Calculated properties

At the r2SCAN+SOC level, AgPtCuAl (Pmmm) shows a calculated band gap of 0.00 eV.

At the MN15 level, HgTe (F-43m) (+2% uniaxial strain along [111]) shows a calculated band gap of 0.92 eV. Experimentally, unstrained HgTe (F-43m) has a band gap of 0 eV (a semimetal, at an unstated temperature).

According to HISS, monoclinic HfSnS₃Se (Cm, monoclinic) (on the lattice of HfPtS3Se) has a calculated band gap of 1.49 eV.

At the DFT (PBEsol) level, monoclinic Hf₂ZrSe₆ (Cm, monoclinic) shows a calculated band gap of 0.22 eV.

At the r2SCAN0 level, tetragonal ordered AlP₀.₅As₀.₅ (P4̄m2, tetragonal) (-1% biaxial strain in the (110) plane) shows a calculated band gap of 2.93 eV.

At the LDA+U level, rhombohedral BeMg₄SSe₄ (R3m, rhombohedral) shows a calculated band gap of 2.45 eV.

At the HSE03 level, orthorhombic Pd₃Cu (Pmmm, orthorhombic) shows a calculated band gap of 0.00 eV.

At the mTASK level, rhombohedral Sr₃Bi₂O₄Te₂ (R3̄m, rhombohedral) shows a calculated band gap of 1.68 eV.